According to HSE06, Mn2PbAs2 (P-3m1) has a calculated band gap of 0.83 eV.

At the PBEsol level, ScAlC (Cmcm) shows a phonon-limited resistivity at 300 K of 17.4 μΩ cm.

According to r2SCAN, ThMgH6 (R-3m) (temperature: 600, doping: 21) has a conductivity mass with 10²¹ electrons per cm³ at 600 K of 0.75 mₑ, a complexity factor with 10²¹ electrons per cm³ at 600 K of 5.8, a peak power factor with electrons at 600 K for 10 fs along the best axis of 60.6 μW/(cm K²), a conductivity mass with 10²¹ holes per cm³ at 600 K of 1.40 mₑ, a complexity factor with 10²¹ holes per cm³ at 600 K of 7.1 and a peak power factor with holes at 600 K for 10 fs along the best axis of 89.2 μW/(cm K²).

At the r2SCAN level, ThCoSi2 (Cmcm) shows a volume of 17.2 Å³ per atom.

At the HSE06 level, CaFeAgAs2 (P2_1/c) shows a largest atomic moment of 3.54 μB and a magnetisation of 0.00 T.

At the rev-vdW-DF2 level, InCl3 (C2/m) shows a volume of 26.8 Å³ per atom.

According to PBEsol+DMFT at 600 K with a fixed double counting, LuMn3B2 (P6/mmm) (double counting: fixed, kelvin: 600) has a magnetic ions' share of the states at the poorer edge of the gap by DMFT, taken as 0 if there is no gap or a wide band sets it of 0.0 %.

According to r2SCAN, AlB2-type TiB2 (P6/mmm) has a volume of 8.5 Å³ per atom. When TiB2 (P6/mmm) is measured, the volume is 8.55 Å³/atom (diffraction).

According to r2SCAN, Cs2ClF3 (I4mm) has a magnetic moment of 0.00 μB per atom.

According to r2SCAN, Li4Cu2SbAs (I-42d) has a formation energy of -0.51 eV per atom.

According to G0W0@r²SCAN, lanthanum zinc titanate (P2_1/c) has a least direct gap by G0W0 from r2SCAN of 5.00 eV and an excess of the least direct gap over the band gap by G0W0 from r2SCAN of 0.00 eV. Experimentally, La2ZnTiO6 (P21/c) has a band gap of 3.9 eV (powder, diffuse reflectance).

At the r2SCAN level, Cs3CaF5 (Immm) shows a static dielectric constant of 10.2.